- Ni3PSn2Cl (R3m), uniaxial [11-20] strain of +1%: DFT (PBE) volume 17 Å³/atom
- Cu2AlGaO4 (Imm2), (001) in-plane biaxial strain of +1%: PET-OMat-S (machine-learned potential) volume 11 Å³/atom
- CuAl3 (R-3m): SevenNet-0 (machine-learned potential) volume 15 Å³/atom
- gamma-MgH2 (Pbcn), -1% biaxial strain in the (001) plane: DFT (PBE) volume 10 Å³/atom; vs lab value: unstrained MgH2 (P42/mnm): volume = 10.27 Å³/atom (diffraction)
- Ag2InSn (P-6m2), uniaxial [0001] strain of +0.75%: DFT (PBE) volume 22 Å³/atom
- Sc2InGaO6 (P-3m1), (0001) in-plane biaxial strain of +1%: DFT-LDA volume 12 Å³/atom
- Pb3C2Ge (P3m1): PET-OMAD-S (machine-learned potential) volume 22 Å³/atom
- In3AlAs3P (R3m): PET-OMat-S (machine-learned potential) volume 27 Å³/atom
- wolfram: r2SCAN meta-GGA volume 16 Å³/atom; vs lab value: volume = 15.85 Å³/atom (diffraction)
- AgCrF3 (I4/mcm), ferromagnetic (101) planes stacked antiferromagnetically: DFT-LDA volume 12 Å³/atom
- tetragonal molybdenum(IV) oxide: DFT (PBE) (remark: doubtful: the cells may be in different spin or electronic states, so their differences needn't come from the stated change) volume 12 Å³/atom; vs lab value: volume = 11.02 Å³/atom (diffraction)
- Ge7Si (Pmn21): PET-OMAD-S (machine-learned potential) volume 22 Å³/atom
- Ni2GeSi (P21): DFT (PBEsol) volume 12 Å³/atom
- GaInSb2 (F-43m): PBE+D3 volume 33 Å³/atom
- B5P3As2 (R3m), +1.5% uniaxial strain along [0001]: DFT (PBEsol) volume 13 Å³/atom
- Li2PtOsO6 (R-3): DFT (PBE) volume 10 Å³/atom